| Crystal | Space group | Case | Functional | Remark | Result | measured |
|---|---|---|---|---|---|---|
| Sr2IrH5 | I4mm | +2.4% uniaxial strain along [001] | HSE06 | - | cell length a 5.304 Å; cell parameter along the c axis 8.026 Å; ρ_calc 5.480 g/cm3; mean nearest-neighbour (NN) spacing 1.934 Å; shortest Ir–X distance (X in the first shell) 1.680 Å; distance from Ir to its farthest first-shell neighbor 1.757 Å | unstrained Sr2IrH5 (fluorite-type metal lattice, Fm-3m): density = 5.46 g/cm³ |
| tetragonal CdPtW | P4/nmm | +1.5% isotropic strain within the (001) plane | r2SCAN | - | cell length a 2.842 Å; cell parameter along the c axis 12.75 Å; ρ_calc 15.84 g/cm3; mean nearest-neighbour (NN) spacing 2.768 Å; shortest Cd–X distance (X in the first shell) 2.842 Å; distance from Cd to its farthest first-shell neighbor 3.260 Å | - |
| orthorhombic AsGa3InP3 | Amm2 | - | HSE06 | - | cell length a 3.976 Å; b 7.963 Å; cell parameter along the c axis 11.27 Å; ρ_calc 4.577 g/cm3; mean nearest-neighbour (NN) spacing 2.397 Å; average nearest-neighbor distance around Ga (CN = 4) 2.412 Å | - |
| hcp In | - | - | PBEsol | doubtful: the k-mesh, or the interpolation on it, may be too coarse | cell length a 3.360 Å; cell parameter along the c axis 5.270 Å | - |
| monoclinic Se3Zr | P2_1/m | uniaxially strained by +1% along [010] | r2SCAN+D3(BJ) | - | cell length a 5.419 Å; b 3.797 Å; cell parameter along the c axis 9.451 Å; ρ_calc 5.653 g/cm3; mean nearest-neighbour (NN) spacing 2.541 Å; shortest Se–X distance (X in the first shell) 2.344 Å | Se3Zr (P21/m): a = 5.415, b = 3.753, c = 9.473 Å (295 K, powder X-ray diffraction, on the paper's own axes) |
| tetragonal Ag2Ca3Mg | P4/mmm | - | r2SCAN | - | cell length a 3.692 Å; cell parameter along the c axis 11.92 Å; ρ_calc 3.682 g/cm3; mean nearest-neighbour (NN) spacing 3.231 Å; average nearest-neighbor distance around Ag (CN = 8) 3.196 Å | - |
| orthorhombic Al2B3N5 | Imm2 | +1% isotropic strain within the (001) plane | r2SCAN | - | cell length a 2.787 Å; b 13.86 Å; cell parameter along the c axis 3.974 Å; ρ_calc 3.385 g/cm3; mean nearest-neighbour (NN) spacing 1.645 Å; shortest Al–X distance (X in the first shell) 1.829 Å | - |
| rhombohedral Al2GaInO6 | R-3 | uniaxially strained by -0.5% along [0001] | r2SCAN | - | cell length a 5.085 Å; cell parameter along the c axis 14.02 Å; ρ_calc 5.309 g/cm3; mean nearest-neighbour (NN) spacing 1.898 Å; shortest Al–X distance (X in the first shell) 1.855 Å; distance from Al to its farthest first-shell neighbor 2.039 Å | - |
| monoclinic NaO2Sb | C2/c | - | r2SCAN | - | cell length a 7.513 Å; b 7.590 Å; cell parameter along the c axis 5.548 Å; ρ_calc 4.750 g/cm3; mean nearest-neighbour (NN) spacing 2.055 Å; angle between the a and c axes of the conventional cell 128.6 deg | - |
| monoclinic Ni3Ti2 | C2/m | - | PBEsol | - | cell length a 8.149 Å; b 3.604 Å; cell parameter along the c axis 5.774 Å; ρ_calc 7.323 g/cm3; mean nearest-neighbour (NN) spacing 2.456 Å; angle between the a and c axes of the conventional cell 133.4 deg | - |
| LiNbO3-type ZnSnO3 | R3c | +4.5% uniaxial strain along [1-100] | r2SCAN | - | cell length a 5.428 Å; cell parameter along the c axis 13.85 Å; ρ_calc 6.753 g/cm3; mean nearest-neighbour (NN) spacing 2.007 Å; shortest Sn–X distance (X in the first shell) 2.026 Å; distance from Sn to its farthest first-shell neighbor 2.145 Å | unstrained ZnSnO3 (R3c): a = 5.262, c = 14.003 Å (powder) |
| rocksalt AlN | - | - | HSE06 | - | cell length a 4.030 Å; ρ_calc 4.159 g/cm3; mean nearest-neighbour (NN) spacing 2.015 Å | a = 4.043 Å (rock salt (B1)); AlN (wurtzite, P63mc): density = 3.26 g/cm³ (300 K) |
| orthorhombic MgP2 | Pna2_1 | - | r2SCAN | - | cell length a 9.848 Å; b 5.370 Å; cell parameter along the c axis 5.242 Å; ρ_calc 2.067 g/cm3; mean nearest-neighbour (NN) spacing 2.296 Å | - |
| tetragonal Nb3Pd2 | I4/mmm | +1.5% isotropic strain within the (001) plane | r2SCAN | - | cell length a 2.836 Å; cell parameter along the c axis 20.91 Å; ρ_calc 9.704 g/cm3; mean nearest-neighbour (NN) spacing 2.836 Å; shortest Pd–X distance (X in the first shell) 2.836 Å; distance from Pd to its farthest first-shell neighbor 2.876 Å | unstrained Nb0.6Pd0.4 (alloy, α-Mn type, I-43m): density = 10.2 g/cm³ |
| orthorhombic BN | Fmm2 | - | r2SCAN+rVV10 | - | cell length a 2.504 Å; b 6.532 Å; cell parameter along the c axis 4.329 Å; ρ_calc 2.328 g/cm3; mean nearest-neighbour (NN) spacing 1.444 Å; shortest N–X distance (X in the first shell) 1.444 Å | BN (zincblende, F-43m): density = 3.49 g/cm³ (ceramic, sintered compact) |
| tetragonal IrRhTaZn | I-4m2 | uniaxially strained by -0.75% along [001] | r2SCAN | - | cell length a 4.115 Å; cell parameter along the c axis 6.920 Å; ρ_calc 15.35 g/cm3; mean nearest-neighbour (NN) spacing 2.688 Å; shortest Rh–X distance (X in the first shell) 2.688 Å; distance from Rh to its farthest first-shell neighbor 2.910 Å | - |